Computed values

crystal & symmetry & system & theory & result & observed \\
\hline
ReWCr10 & P-1 & - & HSE06 & near-Fermi-level density of states (DOS, window half-width ≈ 0.4 eV) 0.491 states/eV per atom & - \\
PtNi$_3$ & No. 139 & spin polarization neglected & SCAN+rVV10 & near-Fermi-level density of states (DOS, window half-width ≈ 0.4 eV) 1.886 states/eV per atom & - \\
Sc$_2$CrCu$_9$ & No. 123 & lattice parameters set to Sc$_2$CrNi$_9$ values & PBEsol & near-Fermi-level density of states (DOS, window half-width ≈ 0.4 eV) 0.675 states/eV per atom; spin polarization around the Fermi energy -2.80 %; largest on-site spin moment 3.195 μ_B & - \\
SrNdPd$_2$As$_2$ & No. 44 & - & HSE06 & near-Fermi-level density of states (DOS, window half-width ≈ 0.4 eV) 0.236 states/eV per atom; spin polarization around the Fermi energy 1.87 %; largest on-site spin moment 3.041 μ_B & - \\
Ba$_5$Al$_6$ & No. 187 & - & LDA+SOC & near-Fermi-level density of states (DOS, window half-width ≈ 0.4 eV) 0.675 states/eV per atom & - \\
Ti$_2$SnPtTe$_8$ & No. 10 & - & r²SCAN+D3(BJ) & near-Fermi-level density of states (DOS, window half-width ≈ 0.4 eV) 0.489 states/eV per atom & - \\
In$_5$GaP$_2$As$_4$ & No. 99 & P = 3 GPa & PBEsol & near-Fermi-level density of states (DOS, window half-width ≈ 0.4 eV) 0.462 states/eV per atom & - \\
Ru$_5$Ni$_2$Si$_2$Ge$_2$ & No. 156 & - & r2SCAN & near-Fermi-level density of states (DOS, window half-width ≈ 0.4 eV) 0.723 states/eV per atom & - \\
AgAu3O4 & P1 & - & PBEsol & near-Fermi-level density of states (DOS, window half-width ≈ 0.4 eV) 0.258 states/eV per atom; E − E(P$\bar{1}$ order, 46% unlike pairs) 3.031 meV atom⁻¹ & - \\
Ba$_4$Pd$_4$Li$_3$AgZn$_4$ & No. 160 & - & r2SCAN & near-Fermi-level density of states (DOS, window half-width ≈ 0.4 eV) 0.496 states/eV per atom; VRH shear modulus G 15.11 GPa; modulus of elasticity (Hill average) 40.39 GPa; C$_{11}$ 77.73 GPa; C$_{12}$ 41.05 GPa; C$_{13}$ 22.61 GPa & - \\
V5S4Se6 & P3m1 & -2.4% uniaxial strain along [1-100] & rev-vdW-DF2 & near-Fermi-level density of states (DOS, window half-width ≈ 0.4 eV) 0.653 states/eV per atom; energy relative to the unstrained structure 4.945 meV atom⁻¹; applied uniaxial stress (σ > 0 for tension) -3.596 GPa & - \\
VAu$_4$ & No. 12 & -2.4% isotropic strain within the (001) plane & PBEsol & near-Fermi-level density of states (DOS, window half-width ≈ 0.4 eV) 0.753 states/eV per atom; largest on-site spin moment 1.960 μ_B; energy relative to the unstrained structure 11.27 meV atom⁻¹; avg. in-plane stress (+ = tension) -4.497 GPa & unstrained VAu4 (I4/m): ordered moment 1 μB (for V, pulsed-field magnetization) \\
HfZrTaO$_6$ & No. 107 & - & PBEsol & near-Fermi-level density of states (DOS, window half-width ≈ 0.4 eV) 0.451 states/eV per atom & - \\
Zr$_6$FeCd$_5$ & No. 71 & - & r²SCAN-L & near-Fermi-level density of states (DOS, window half-width ≈ 0.4 eV) 0.759 states/eV per atom & - \\
Y$_5$Se$_7$ & No. 12 & lattice parameters set to Y$_5$S$_7$ values & r²SCAN+D3(BJ) & near-Fermi-level density of states (DOS, window half-width ≈ 0.4 eV) 0.190 states/eV per atom & - \\
TaNb$_2$WS$_8$ & No. 187 & - & HSE06 & near-Fermi-level density of states (DOS, window half-width ≈ 0.4 eV) 0.427 states/eV per atom & - \\